DFT results

r2SCAN+rVV10 with HSE06 band edges gives the holmium nitride (100)/germanium(111) heterojunction (remark: 4f levels left out) a barrier height for holes going from HoN to Ge of -0.538 eV and a barrier height for electrons going from Ge to HoN of -0.380 eV.
r2SCAN+rVV10 gives cesium azide (100) covered by silver(111) a minimum atom–atom distance between film and substrate of 2.53 Å and an interface dipole of 1.48 eV.
r2SCAN+rVV10 gives InAl₃P₄ (P4̄3m) a theoretical density of 3.07 g cm⁻³, an energy above the convex hull of competing phases of 11 meV per atom and a cohesive energy of the solid of 4.13 eV per atom.
r²SCAN predicts that Zr3Ga5 (Cmcm) has a r2SCAN work of adhesion to Cu(001) of 2.43 J/m², a γ_int with Cu(001) (r2SCAN) of 0.86 J/m² and a wetting ratio with the copper (001) surface calculated using the r²SCAN meta-GGA of 0.697.
r2SCAN+rVV10 gives InGaN₂(110) [wurtzite (10-10)] covered by Ca₅P₃O₁₂F(112̄0) an ideal work of separation of 1.13 J/m², a minimum atom–atom distance between film and substrate of 2.07 Å and an interface dipole of -0.726 eV.
a dielectric-dependent hybrid + spin-orbit coupling gives SrHfO3/KTa0.5Nb0.5O3 on SrHfO3(001) a barrier height for holes going from SrHfO₃ to KTa₀.₅Nb₀.₅O₃ of -0.607 eV, a computed energy gap of SrHfO₃ of 6.44 eV and a computed energy gap of KTa₀.₅Nb₀.₅O₃ of 3.10 eV.
r2SCAN+rVV10 with HSE06 band edges gives the zinc telluride (100)/Na₂PtO₂(001) heterojunction a barrier height for holes going from ZnTe to Na₂PtO₂ of 0.178 eV and a barrier height for electrons going from Na₂PtO₂ to ZnTe of -0.977 eV.
r2SCAN+rVV10 with HSE06 band edges gives the tellurium trioxide (0001)/BaCu₂Se₂(001) heterojunction a barrier height for holes going from TeO₃ to BaCu₂Se₂ of -2.99 eV and a barrier height for electrons going from BaCu₂Se₂ to TeO₃ of -1.53 eV.
r2SCAN with HSE06 band edges gives SrGe on Ge(001) an n-type Schottky barrier height of 0.496 eV and a p-type Schottky barrier height of 0.156 eV.
HSE06 with r2SCAN's spin-orbit shift gives a vertical Bi₂Te₂S/MoTeS heterostructure of monolayers a computed energy gap of MoTeS of 1.49 eV.
r2SCAN+rVV10 gives lutetium niobate (110) covered by magnesium(101̄1) a minimum atom–atom distance between film and substrate of 2.05 Å and an interface dipole of 1.95 eV.
r2SCAN+rVV10 gives Sm₂O₂Se(011̄1) covered by platinum(100) (remark: this method failed a lab check: work of separation) an ideal work of separation of 1.78 J/m².
r2SCAN+rVV10 with HSE06 band edges predicts that a vertical ZrSeS/zirconium diselenide heterostructure of monolayers (remark: this method failed a lab check: barrier for holes) has a barrier height for holes going from ZrSe₂ to ZrSeS of 0.253 eV.
r2SCAN+rVV10 gives P63/mmc Mg(0001) on F-43m CdTe(110) a minimum atom–atom distance between film and substrate of 2.75 Å and an interface dipole of -0.432 eV.
r2SCAN+rVV10 with HSE06 band edges gives the magnesium metagermanate (111̄)/Cu₂MgSiSe₄(010) heterojunction a barrier height for holes going from MgGeO₃ to Cu₂MgSiSe₄ of -3.03 eV and a barrier height for electrons going from Cu₂MgSiSe₄ to MgGeO₃ of -0.560 eV.
r²SCAN predicts that tetragonal TlInTe2 (I4/mcm) has a bulk elastic modulus of 23 GPa. In the lab, it shows a bulk modulus of 19.4 GPa (tetragonal TlSe-type (B37), powder, high-pressure synchrotron XRD).
r2SCAN+rVV10 gives CaZn₂P₂(0001) covered by CaAgP(0001), coincidence cell 2 an ideal work of separation of 0.772 J/m², a minimum atom–atom distance between film and substrate of 2.28 Å and an interface dipole of -1.07 eV.
HSE06 + spin-orbit coupling gives gallium arsenide/In₀.₁₈₇₅Al₀.₀₆₂₅Ga₀.₇₅As₀.₂₅P₀.₇₅ (substrate: GaAs(001)) a barrier height for electrons going from GaAs to In₀.₁₈₇₅Al₀.₀₆₂₅Ga₀.₇₅As₀.₂₅P₀.₇₅ of 0.281 eV, a barrier height for holes going from GaAs to In₀.₁₈₇₅Al₀.₀₆₂₅Ga₀.₇₅As₀.₂₅P₀.₇₅ of 0.295 eV, a computed energy gap of GaAs of 1.30 eV and a computed energy gap of In₀.₁₈₇₅Al₀.₀₆₂₅Ga₀.₇₅As₀.₂₅P₀.₇₅ of 1.88 eV.
r2SCAN+rVV10 predicts that ferroelectric orthorhombic zirconia(100) covered by V₃Sn(100) has a minimum atom–atom distance between film and substrate of 1.92 Å and an interface dipole of -0.512 eV.
r2SCAN+rVV10 with HSE06 band edges predicts that Ibam SiSe2(010) on F-43m TiCoSb(110), fit 2 has a barrier height for holes going from SiSe₂ to TiCoSb of -1.31 eV and a barrier height for electrons going from TiCoSb to SiSe₂ of -0.0556 eV.
r2SCAN+rVV10 gives ferroelectric orthorhombic zirconia(110) covered by silver(111), coincidence cell 3 (remark: this method failed a lab check: work of separation) an ideal work of separation of 1.03 J/m².
r2SCAN+rVV10 gives strontium hafnate (010) covered by magnesium orthosilicate (101) an ideal work of separation of 2.36 J/m², a minimum atom–atom distance between film and substrate of 2.02 Å and an interface dipole of -0.414 eV.
r2SCAN with HSE06 band edges gives Be on AlGaSb2(110) (remark: this method failed a lab check: a barrier's change between two contacts on one III–V crystal; this method failed a lab check: a barrier's change between two nitrides or other such compounds on Si or Ge) an n-type Schottky barrier height of 0.248 eV and a p-type Schottky barrier height of 0.600 eV.
r2SCAN+rVV10 predicts that ferroelectric orthorhombic hafnium oxide (210) covered by tin tungstate (010) has an ideal work of separation of 0.769 J/m², a minimum atom–atom distance between film and substrate of 2.01 Å and an interface dipole of 0.0541 eV.